Computed values

According to PET-OMat-S (machine-learned potential), Fe4Co2AgAu (Pmmm) (superlattice with 1/1 periodicity) has a bulk modulus B0 of 115 GPa. According to PET-OMAD-S (machine-learned potential), LiMg (P-3m1) (superlattice with 4/4 periodicity) has a mean atomic volume of 21.4 Å^3/atom. According to DFT-PBEsol, In3PAs2 (Imm2) has a max. Γ phonon freq. (computed cell) of 306.0 1/cm. According to DFT-PBE, cubic BaCl2 (Fm-3m) has a mean atomic volume of 33.6 Å^3/atom. As measured, it has a volume of 32.95 Å³/atom (diffraction). According to DFT (LDA), a sheet of TlGaSeTe (two layers, turned 180°, Te over Ga) (remark: doubtful) has a work function of 4.69 eV. According to DFT (LDA), Sn (Fm-3m) (remark: doubtful) has a near-Fermi-level density of states (DOS, window half-width ≈ 0.4 eV) of 0.543 states/eV per atom. According to PET-OMat-S (machine-learned potential), ZrSnSe2S2 (Cmm2) (superlattice with 2/2 periodicity) has a mean atomic volume of 25.7 Å^3/atom. At the MACE-MPA-0 (machine-learned potential) level, Pd2Fe2CoPtNi2 (Pmmm) (superlattice with 1/1 periodicity) shows a mean atomic volume of 13.1 Å^3/atom. According to rev-vdW-DF2, an ultrathin sheet of MoSe2 (2L, θ = 180°, Se-over-hollow registry) has an ionisation energy of 5.38 eV. According to DFT-PBE, CaCdAsH (P4/mmm) (superlattice with 1/1 periodicity) has a near-Fermi-level density of states (DOS, window half-width ≈ 0.4 eV) of 0.110 states/eV per atom. At the DFT (r2SCAN) level, CsVBr3 (P63/mmc) (remark: not the ground state) shows a formation energy of -1.75 eV/atom. At the DFT-PBE level, RbO (Immm) shows a direction-averaged hole mass mh (harmonic mean) of 2.617 m0.